When CsKSe in P4/nmm is calculated with PBEsol, the mean atomic volume is 38.2 Å3/atom. When Cu2HgSnSe2S2 in Fmm2 is calculated with SOGGA, the mean atomic volume is 22.2 Å3/atom. We ran PBEsol on rhombohedral YSbO3 in R3m and found that its mean atomic volume is 17.4 Å3/atom. We ran r²SCAN on monoclinic Ni3Si4 in C2/m and found that its mean atomic volume is 12.8 Å3/atom. We ran r²SCAN on trigonal CdZn5Se4TeS in P3 and found that its mean atomic volume is 23.8 Å3/atom. We ran PBEsol on trigonal Ac2S2Te in P-3m1 and found that its mean atomic volume is 32.1 Å3/atom. We ran PET-OMAD-S (machine-learned potential) on tetragonal BaAu2GaAl in I-4m2 and found that its mean atomic volume is 22.4 Å3/atom. When orthorhombic ordered Hg0.5Zn0.5Se in Pmn2_1 is calculated with Stillinger-Weber (force field), the mean atomic volume is 25.3 Å3/atom. When tetragonal CrCu8 in I4/mmm is calculated with PBEsol, the mean atomic volume is 11.7 Å3/atom. When cubic BaF2 in Fm-3m is calculated with HSE06, the mean atomic volume is 19.9 Å3/atom. Measurements on it find a volume of 19.86 Å³/atom (diffraction). We ran r²SCAN on triclinic ordered K2.5Rb1.5ThSe4 in P1 and found that its mean atomic volume is 38.4 Å3/atom. When monoclinic Ag2IrCu21 in P2/m is calculated with r²SCAN, the mean atomic volume is 12.1 Å3/atom.